First-principles data

K3Sr [Pm-3m] by r²SCAN -> volume 70.4 Å³ per atom
monoclinic ZrO2 [P21/c] by r²SCAN+rVV10 -> volume 11.7 Å³ per atom [expt.: volume 11.74 Å³/atom (diffraction)]
Ti3PbO [Cmcm] by r²SCAN -> volume 15.6 Å³ per atom
Nd2Co2SiC [Immm] by r²SCAN -> volume 17.7 Å³ per atom [expt.: volume 17.99 Å³/atom (296 K, diffraction)]
SbTe2 [P-3m1] by r²SCAN+rVV10 -> volume 31.8 Å³ per atom
Li2FeSiS4 [Pmn21] by r²SCAN -> volume 19.4 Å³ per atom
GdGa [Cmcm] by r²SCAN -> volume 24.4 Å³ per atom
ZrTi2Bi [P42/mmc] by r²SCAN -> volume 20.4 Å³ per atom
La4Ti2SnO12 [R-3] by r²SCAN -> volume 12.7 Å³ per atom
PuPd8 [I4/mmm] by r²SCAN -> volume 16.0 Å³ per atom
Y4Zr3O12 [P-1] by r²SCAN -> volume 13.2 Å³ per atom
CaPb3Se4 [Cmmm] by r²SCAN+rVV10 -> volume 28.3 Å³ per atom